Computed values

Within r2SCAN meta-GGA, SiGe₇ (space group Pmm2, #25) is found to have a volume of 23 Å³/atom.

When unstrained HfO2 (P21/c) is measured, the volume is 11.53 Å³/atom (diffraction). tetragonal hafnium oxide (biaxially strained by -0.5% in the (001) plane) was studied in DFT (PBEsol), where its volume equals 11 Å³/atom.

Within revPBE, Ga3PAs2 (space group Cc) is found to have a volume of 23 Å³/atom.

Experimentally, unstrained SnSe2 (P-3m1) has a volume of 25.73 Å³/atom (diffraction). Within rev-vdW-DF2, 1T-tin diselenide (space group P-3m1, #164) ([1-100] axis strained uniaxially by +2%) is found to have a volume of 27 Å³/atom.

Within GFN1-xTB (tight binding), InGa2N3 (space group P3m1) is found to have a volume of 14 Å³/atom.

CdZnSSe (space group R3m, #160) was studied in DFT (PBE), where its volume equals 25 Å³/atom.

Within r2SCAN meta-GGA, LuGa₂AlO₆ (space group R3, #146) is found to have a volume of 10 Å³/atom.

Measurements on TiO2 (P42/mnm) find a volume of 10.38 Å³/atom (diffraction). titanium dioxide (TiO₂) (space group P4₂/nmc, #137) was studied in DFT (PBE), where its volume equals 10 Å³/atom.